Calculated properties

[DFT-r2SCAN] ZnBPO (R3m, No. 160), temperature: 300, grain: 2: lattice thermal conductivity in its best direction at 300 K by the Boltzmann equation in r2SCAN = 29.76 W/(m K), mean lattice thermal conductivity with one isotope of each element at 300 K by the Boltzmann equation in r2SCAN = 30.32 W/(m K), share of the heat-carrying phonons' scattering that is by four-phonon collisions at 300 K by the Boltzmann equation in r2SCAN = 5.8 %, free path beyond which half of the heat is carried at 300 K by the Boltzmann equation in r2SCAN = 159.5 nm, lattice thermal conductivity along a at 300 K by the Boltzmann equation in r2SCAN = 29.76 W/(m K), lattice thermal conductivity along b at 300 K by the Boltzmann equation in r2SCAN = 29.76 W/(m K)
[HSE06, on the structure from r2SCAN, of the electrons alone, at long wavelengths] GdBiCr2O6 (Pmc21, No. 26): birefringence in HSE06 = 0.039, refractive index in HSE06 = 2.350
[G0W0 from r2SCAN] Ba3P (P63/mcm), start: r²SCAN: lifetime of electrons at 2 eV by G0W0 = 1.5 fs, inelastic mean free path of electrons at 2 eV by G0W0 = 0.4 nm, lifetime of holes at 2 eV by G0W0 = 4.9 fs, inelastic mean free path of holes at 2 eV by G0W0 = 0.6 nm, inelastic mean free path of electrons at 5 eV by G0W0 = 0.3 nm
[DFT-r2SCAN] PaFeSb (F-43m, No. 216): shear modulus = 57 GPa, Young's modulus = 144 GPa
[HSEsol] CaLu2O4 (Fd-3m): net magnetic moment = 0.00 μB/atom
[DFT-r2SCAN] Chevrel phase MgMo6S8: formation energy = -0.89 eV/atom
[DFT-r2SCAN] ZrTiO4 (P2/c): bulk modulus = 202 GPa; vs observed: ZrTiO4 (columbite-type (alpha-PbO2), disordered cations, Pbcn): bulk modulus = 144 GPa (ceramic, 300 K, high-pressure x-ray diffraction)
[DFT-r2SCAN] La3AlO6 (Cmc21, No. 36): shear modulus = 49 GPa, Young's modulus = 130 GPa